First-principles data

Measurements on MnS (F-43m) at ambient pressure find a volume of 21.95 Å³/atom (diffraction).
Q: What does MACE-MPA-0 (machine-learned potential) give for MnS [P4/nmm] (at 2 GPa)?
A: The volume is 17.3 Å³/atom.

In experiments on Bi2Te3 (R-3m), the volume is 33.95 Å³/atom (diffraction).
Q: What does PET-OMat-S+D3(BJ) (machine-learned potential) give for Bi2Te3 [R-3m]?
A: The volume is 33.8 Å³/atom.

Q: What does PET-OMat-S (machine-learned potential) give for Li4AgInSi2 [R-3m]?
A: The elastic constant C11 is 91.22 GPa, the elastic constant C12 is 31.26 GPa, the elastic constant C13 is 15.81 GPa, the elastic constant C33 is 104.2 GPa and the elastic constant C44 is 12.09 GPa.

Q: What does LDA give for Ni6Ge2P [P-62m] (under biaxial strain of -1% in the (0001) plane)?
A: The density of states within about 0.2 eV of the Fermi level is 0.224 states/eV per atom, the energy relative to the unstrained cell is 1.337 meV/atom and the mean in-plane stress, positive in tension is -1.705 GPa.

Task: estimate the r²SCAN result for TaMoS4 [P-6m2].
Answer: density of states within about 0.2 eV of the Fermi level 0.381 states/eV per atom

Task: estimate the MACE-MPA-0 (machine-learned potential) result for Zn3WN4 [Pmc21].
Answer: shear modulus (Hill average) 38.48 GPa, Young's modulus (Hill average) 102.2 GPa, highest zone-centre vibration of the computed cell 840.6 cm⁻¹, energy relative to the Pmn21 order 127.5 meV/atom, Poisson's ratio (Hill average) 0.328 and longitudinal speed of sound in a polycrystal 4.628 km/s

Task: estimate the rev-vdW-DF2 result for GeSiC2 [R3m].
Answer: volume 15.1 Å³/atom

Q: What does HSE06@PBE give for HfSnS2Se2 [P3m1]?
A: The theoretical smallest direct gap is 2.050 eV.

Task: estimate the PBE result for Ge2SnTiO6 [Amm2].
Answer: lowest optical phonon at the zone centre (negative if imaginary) -194.9 cm⁻¹ and mean electronic relative permittivity 5.778

Task: estimate the r²SCAN result for HfCoNiSi2 [I-4m2] (under biaxial strain of -2.4% in the (001) plane).
Answer: lattice constant a 3.600 Å, lattice constant c 9.892 Å, density 9.128 g/cm³, mean distance to the nearest neighbour 2.344 Å, shortest distance from Si to its first shell of neighbours 2.232 Å and longest distance from Si to its first shell of neighbours 2.307 Å

Q: What does PBE give for CdZnSeTe [R3m]?
A: The theoretical band gap is 0.64 eV.

In the lab, MnNiSb (F-43m) shows a volume of 17.23 Å³/atom (diffraction).
Task: estimate the MACE-MPA-0 (machine-learned potential) result for half-Heusler MnNiSb.
Answer: volume 17.3 Å³/atom

In the lab, BAs (F-43m) shows a shear modulus of 128 GPa (cubic), a Young's modulus of 388 GPa (cubic, single crystal) and a Poisson's ratio of 0.22 (cubic).
Task: estimate the r2SCAN+rVV10 result for zinc-blende BAs.
Answer: shear modulus (Hill average) 137.7 GPa, Young's modulus (Hill average) 312.9 GPa and Poisson's ratio (Hill average) 0.136

Task: estimate the r²SCAN result for Al5BN3P3 [Cm].
Answer: volume 13.9 Å³/atom

Q: What does PBEsol give for Hf2VN3 [I4/mmm] (lattice parameters set to Hf2ZrN3 values)?
A: The magnetic moment is 0.27 μB/atom.

Task: estimate the PBEsol result for CaBe2Ge2-type SrPt2As2 (+3% biaxial strain parallel to (001), zero out-of-plane strain) (remark: doubtful).
Answer: energy relative to the unstrained cell 23.85 meV/atom

Q: What does SevenNet-l3i5 (machine-learned potential) give for PbCdSSe [R3m]?
A: The lowest optical phonon at the zone centre (negative if imaginary) is 48.14 cm⁻¹.

Task: estimate the PBEsol result for A15 Zr3Au [Pm-3n] (+2% biaxial strain in the (110) plane).
Answer: density of states within about 0.2 eV of the Fermi level 1.101 states/eV per atom

Q: What does rev-vdW-DF2 give for BN [Fmm2] (uniaxially strained by -2.4% along [100])?
A: The electron effective mass is 0.46 m_e.

Q: What does HSE06 give for Ga7P2As5 [R3m]?
A: The theoretical smallest direct gap is 1.646 eV.

Task: estimate the r²SCAN result for Ba2TiTaO6 [P4/mmm].
Answer: theoretical band gap 0.00 eV

As measured, W (Im-3m) has a bulk modulus of 323.2 GPa (bcc).
Q: What does PW91 give for W?
A: The bulk modulus is 302 GPa.

Task: estimate the PET-OMat-S (machine-learned potential) result for NbWB4 [P-6m2].
Answer: lowest optical phonon at the zone centre (negative if imaginary) 102.0 cm⁻¹

Q: What does rSCAN give for HfPtSi2 [Pmma]?
A: The theoretical band gap is 0.00 eV.

Q: What does RPBE give for Sr2GaNbO6 [Fm-3m] (remark: doubtful)?
A: The hole mass (harmonic mean over directions) is 1.249 m_e.

Q: What does PBEsol give for a sheet of PbSb2Te4?
A: The theoretical band gap is 0.72 eV.

Task: estimate the PET-OMat-S (machine-learned potential) result for Os3NiSb3As5 [Pm] (under biaxial strain of -1% in the (001) plane).
Answer: volume 18.7 Å³/atom

Task: estimate the PBE+U result for Sr2GdMn3O8 [P4/mmm].
Answer: volume 12.9 Å³/atom

Task: estimate the LDA result for MoPtNiAl3 [Amm2] (remark: doubtful: it includes the strain energy of another functional's geometry).
Answer: formation energy -0.56 eV/atom

Task: estimate the LAK result for BeAl [P-6m2] (under an applied pressure of 12 GPa).
Answer: volume 11.4 Å³/atom

Q: What does LDA give for TiZrS4 [P-3m1] (-1.2% biaxial strain in the (0001) plane)?
A: The volume is 18.6 Å³/atom.

Task: estimate the PBEsol result for PbGa2O4 [Cc].
Answer: theoretical band gap 3.38 eV